Computed values

SnGeSSe (Pm, no. 6), -1% biaxial strain parallel to (001) by rev-vdW-DF2 => mean electron effective mass 0.24 electron masses
Hf4AuCu (C2/m, no. 12), -1% biaxial strain parallel to (001) by PBEsol => volume 19 Å³ per atom
Sn2ZrTiO6 (P4mm) by PBE => hole mass (harmonic mean over directions) 0.508 m_e
Sr2BiNbO6 (I4/m) by PBEsol => calculated band gap 2.1 eV
TbYAl4 (P6/mmm, no. 191), -1.2% biaxial strain parallel to (11-20) by PBEsol => density of states within about 0.2 eV of the Fermi level 1.542 states/eV per atom, spin polarisation near the Fermi level -73.21 %, largest spin moment on one atom 5.968 μB, energy relative to the unstrained cell 2.275 meV/atom, mean in-plane stress, positive in tension -2.033 GPa
CuIr (P4/mmm, no. 123) by SevenNet-l3i5 (machine-learned potential) (remark: without LO-TO splitting) => highest zone-center phonon frequency 193 cm⁻¹
cubic CsPbF3 (Pm-3m) by PBEsol => lattice constant a 4.804 Å, density 5.949 g/cm³, mean distance to the nearest neighbour 2.601 Å, shortest distance from Pb to its first shell of neighbours 2.402 Å, longest distance from Pb to its first shell of neighbours 2.402 Å [experiment: a = 4.8 Å (diffraction), density 6 g/cm³]
CuIn2Sn2 (C2/c, no. 15), -1.5% [010] uniaxial strain by PBEsol (remark: doubtful: the k-mesh, or the interpolation on it, may be too coarse) => density of states within about 0.2 eV of the Fermi level 0.361 states/eV per atom
Cd4SSe2Te (P3m1, no. 156), -1% biaxial strain parallel to (0001) by r²SCAN => strain normal to the (0001) plane 0.901 %
MnTaN2 (P-6m2, no. 187) by WC (remark: not the ground state) => density of states within about 0.2 eV of the Fermi level 0.493 states/eV per atom, mean Fermi velocity 1.988 10⁵ m/s, spin polarisation near the Fermi level 69.49 %, largest spin moment on one atom 2.104 μB
nitratine (sodium nitrate) by LDA => volume 11 Å³ per atom [experiment: volume 12.69 Å³/atom (diffraction)]
iron(II) oxide (I-4m2, no. 119) by PBE => density of states within about 0.4 eV of the Fermi level 1.148 states/eV per atom, largest spin moment on one atom 2.770 μB [experiment: FeO (Fm-3m): ordered moment 4.03 μB (for Fe, for the composition Fe₀.₉₉O, at 8 K, by neutron diffraction, on a powder)]
Mg2PdIn (F-43m, no. 216) by PBEsol => density of states within about 0.2 eV of the Fermi level 0.244 states/eV per atom, mean Fermi velocity 11.20 10⁵ m/s
Sn2BiTaO6 (Pmm2) by PBE0@PBE => calculated smallest direct gap 3.295 eV
FeCo3 (Pmm2, no. 25) by MACE-MPA-0 (machine-learned potential) => volume 11 Å³ per atom
Pb2NbSnSe6 (P4/mmm) by PBE => volume 29 Å³ per atom
YSc2InN4 (R-3m, no. 166), -3.6% [0001] uniaxial strain by r²SCAN => mean electron effective mass 0.43 electron masses
NaCsGeF6 (F-43m, no. 216) by PET-MAD-S 1.6 (machine-learned potential) => shear modulus (Hill average) 11.00 GPa, Young's modulus (Hill average) 29.34 GPa, elastic constant C11 38.37 GPa, elastic constant C12 24.83 GPa, elastic constant C44 15.23 GPa
α-Ta2C (P-3m1), +1% biaxial strain in the (0001) plane by PW91 => calculated band gap 0.0 eV [experiment: unstrained Ta2C (P-3m1): band gap 0 eV (a metal, no gap)]
BaCaAsI (Pmm2), on the lattice of BaCaPI by PBE (remark: doubtful) => hole mass (harmonic mean over directions) 1.069 m_e
WTiMo2Te8 (Pm, no. 6), +4.5% biaxial (010) strain at constant perpendicular cell length by PBE+D3(BJ) => density of states within about 0.4 eV of the Fermi level 0.513 states/eV per atom, mean in-plane stress, positive in tension 4.333 GPa
TaMo6 (Fmmm), +3% uniaxial strain along [010] by PBE => longest distance from Mo to its first shell of neighbours 3.258 Å, mean transverse strain -0.873 %
AuCu2 (I4/mmm), +1% uniaxial strain along [110] by r²SCAN => density of states within about 0.2 eV of the Fermi level 0.281 states/eV per atom, mean Fermi velocity 10.83 10⁵ m/s
tin ditelluride (P-3m1, no. 164) by PBE+D3(BJ) (remark: without LO-TO splitting) => highest zone-center phonon frequency 146 cm⁻¹